Simulation summary

Within DFT (PBE), Na2TaNbO6 (space group R3) (+1% uniaxial strain along [0001]) is found to have a volume of 12.3 Å³ per atom.

HgCd2Te3 (space group C222, orthorhombic) was studied in PET-OMAD-S (machine-learned potential), where its volume equals 34.4 Å³ per atom.

Experimentally, HfO2 (P21/c) has a volume of 11.53 Å³/atom (diffraction). tetragonal HfO2 was studied in DFT (PBE), where its volume equals 11.2 Å³ per atom.

Measurements on unstrained SnF2 (P212121) find a volume of 18.11 Å³/atom (diffraction). Within DFT (PBE), SnF2 (space group P41212) (+0.8% uniaxial strain along [100]) is found to have a volume of 20.0 Å³ per atom.

When unstrained GaS (P63/mmc) is measured, the volume is 21.57 Å³/atom (diffraction). β-GaS (space group P63/mmc) (+3% biaxial strain in the (0001) plane) was studied in PBE+D3, where its volume equals 23.1 Å³ per atom.

MoTiK2O6 (space group P4/mmm, tetragonal) (pressurized to 5 GPa) was studied in PET-OMat-S (machine-learned potential), where its volume equals 12.0 Å³ per atom.

SnSi4C5 (space group R3m, rhombohedral) was studied in GFN1-xTB (tight binding), where its volume equals 11.7 Å³ per atom.

In the lab, CuCl2 (C2/m) shows a volume of 21.92 Å³/atom (diffraction). CuCl2 (space group P-3m1, trigonal) was studied in r2SCAN+D3(BJ), where its volume equals 19.7 Å³ per atom.